| crystal | space group | case | experimental value | theory | remark | top optical phonon [cm-1] |
|---|---|---|---|---|---|---|
| rock-salt GaTe | Fm-3m | - | GaTe (C2/m): highest zone-centre phonon = 284 cm⁻¹ (Raman scattering) | DFT (PBEsol) | without LO-TO splitting | 90 |
| Zr6CN5 | P-3m1, No. 164 | - | - | PET-OMat-S (machine-learned potential) | without LO-TO splitting | 572 |
| Cd2HgSeTe2 | Cm | +3.38% shear strain between [001] and [010] | - | PET-OMat-S (machine-learned potential) | without LO-TO splitting | 162 |
| Cu2HgPbS4 | I-42m, No. 121 | - | - | PET-OMat-S (machine-learned potential) | without LO-TO splitting | 273 |
| Mg2CdHgTe4 | P3m1 | - | - | SevenNet-0+D3(BJ) (machine-learned potential) | without LO-TO splitting | 255 |
| TaB | Cmcm, No. 63 | ε_[001] = +1.5%, uniaxial | - | CHGNet 0.3.0 (machine-learned potential) | without LO-TO splitting | 392 |
| NaSrP | F-43m, No. 216 | - | - | PET-OMAD-S (machine-learned potential) | without LO-TO splitting | 198 |
| ordered Sn0.875Ge0.125AsSe | P2, No. 3 | under 4 GPa | - | r2SCAN+D3(BJ) | without LO-TO splitting | 299 |